compound & space group & system & functional & result & observed \\
\hline
L10 FeNi & - & -1% uniaxial strain along [110] & PET-OMat-S (machine-learned potential) & strain energy E_s 0.371 meV atom⁻¹; uniaxial stress (tension positive) -1.043 GPa & - \\
D023 zirconium trialuminide & - & +1.5% biaxial strain in the (001) plane & PET-MAD-S 1.6 (machine-learned potential) & strain energy E_s 4.858 meV atom⁻¹; average in-plane stress (tensile positive) 3.113 GPa & - \\
Ti₂TaRu₃ & P4/mmm, #123 & - & PET-OMAD-S (machine-learned potential) & shear modulus (VRH average) 89.50 GPa; Hill-averaged Young's modulus 236.3 GPa; stiffness matrix element C11 338.8 GPa; stiffness matrix element C12 131.9 GPa; stiffness matrix element C13 173.3 GPa; stiffness matrix element C33 342.3 GPa & - \\
monoclinic InGaO₃ & - & +0.8% biaxial strain in the (001) plane & LDA & CBM effective mass 0.20 m0 & - \\
zinc silicon nitride & P3m1, #156 & +0.8% uniaxial strain along [1-100] & PBEsol & strain energy E_s 0.515 meV atom⁻¹; uniaxial stress (tension positive) 2.080 GPa & - \\
Mg₄SSeTe₂ & R3m, #160 & - & PBE & hole eff. mass (directional harmonic avg.) 0.497 m0 & - \\
MnP-type nickel monosilicide & - & - & PBEsol & cell volume per atom 11.9 Å³/atom & volume = 12.09 Å³/atom (diffraction) \\
Hf₄CN₂ & I4̄m2, #119 & -2.25% uniaxial strain along [110] & PET-OMat-S (machine-learned potential) & strain energy E_s 7.360 meV atom⁻¹; uniaxial stress (tension positive) -7.857 GPa & - \\
K2PtCl6 & Fm-3m & on the lattice of K2PtBr6 & PBE & CBM effective mass 1.03 m0 & - \\
niobium phosphide & I4₁md, #109 & +1.5% biaxial strain in the (110) plane & AM05 & cell volume per atom 15.8 Å³/atom & - \\
HgBa₂CuO₄ & P4/mmm, #123 & - & r2SCAN & cell volume per atom 18.2 Å³/atom & - \\
ZnAl2GeN4 & Pm & - & HSE06@PBE & calculated direct band gap 3.022 eV & - \\
PbVO3 & P4mm & spins alternating (100) planes & PBEsol & cell volume per atom 13.3 Å³/atom & PbVO3 (P4mm): volume = 13.49 Å³/atom (293 K, diffraction) \\
CrFeO₃ & R3̄, #148 & -1.2% uniaxial strain along [0001] & PBE & cell volume per atom 10.0 Å³/atom & - \\
TlAg₂I₃ & Cmcm, #63 & - & PBEsol & formation enthalpy -0.47 eV/atom & - \\
purple plague (AuAl2) & Fm-3m & - & PBE & Debye temperature Θ_D from the average sound velocity 285.5 K & Debye temperature = 297 K (CaF2 type, calorimetric, from 1.4-4.2 K heat capacity, low-temperature calorimetry) \\
Cu2AlGaO4 & P-3m1 & - & PBE0 & calculated band-gap energy 3.04 eV & CuAl0.5Ga0.5O2 (alloy, R-3m): band gap = 2.84 eV (optical absorption) \\
niobium pentoxide & I4/mmm, #139 & - & PBE & cell length a 5.253 angstrom; c 9.619 angstrom; volumetric mass density 3.326 g/cc; average nearest-neighbour interatomic distance 1.911 angstrom; minimum distance from Nb to any other atom 1.889 angstrom & Nb2O5 (phase not stated): density = 4.47 g/cm³ (theoretical (fully dense)) \\
Sn3S2Se & P-3m1 & +1% uniaxial strain along [11-20] & r2SCAN & strain energy E_s 0.497 meV atom⁻¹; uniaxial stress (tension positive) 0.645 GPa & - \\
face-centered cubic cobalt & - & - & SCAN & cell volume per atom 10.8 Å³/atom & volume = 11.17 Å³/atom (diffraction) \\
InAlPI & P4mm, #99 & on the lattice of InGaPI & LDA & density of states N(E) averaged over approximately E_F ± 0.2 eV 0.325 states/eV per atom; Fermi-surface average of v_F 6.395 10⁵ m/s & - \\
β-GaSe & P63/mmc & +2.25% shear strain between [1-100] and [0001] & PBE+D3(BJ) & CBM effective mass 0.11 m0 & unstrained GaSe (hexagonal, P63/mmc): electron mass = 0.5 m_e (in the basal plane) \\
fcc Ca & Fm-3m & at 8 GPa & PET-OMAD-S (machine-learned potential) & cell volume per atom 30.2 Å³/atom & Ca (Fm-3m) at ambient pressure: volume = 43.93 Å³/atom (298 K, diffraction) \\
Au₂AgSn₃ & R3̄c, #167 & - & SevenNet-0 (machine-learned potential) & formation enthalpy -0.14 eV/atom & - \\
TiF3 & R-3c & on the lattice of InF3 & PBE & total magnetic moment per atom 0.25 Bohr magnetons per atom & - \\
ZrTaF₆ & I4/mmm, #139 & - & HSE06 & calculated band-gap energy 0.00 eV & - \\
ordered AlSe₀.₅S₀.₅ & P6̄m2, #187 & - & PBE+D3 & wavenumber of the lowest-lying optical phonon at the Brillouin zone centre (negative if imaginary) 24.00 cm⁻¹ & - \\
Fe2ScIn3S8 & R-3m & - & PBE & calculated band-gap energy 0.00 eV & - \\
MgTa2O6 & P42/mnm & - & HSE06@PBE & calculated band-gap energy 4.80 eV & optical gap = 4.28 eV (at an unstated temperature, from the absorption edge in transmission, on a single crystal) \\
ordered Hf₀.₅Ti₀.₅N & P6̄m2, #187 & - & PBE & cell volume per atom 10.7 Å³/atom & - \\
V₃Cr₃B & Fd3̄m, #227 & - & PBE & total magnetic moment per atom 0.00 Bohr magnetons per atom & - \\
Ba₂CuTeO₆ & I4/mmm, #139 & - & PBEsol & cell volume per atom 13.3 Å³/atom & Ba2CuTeO6 (I4/m): volume = 13.50 Å³/atom (diffraction) \\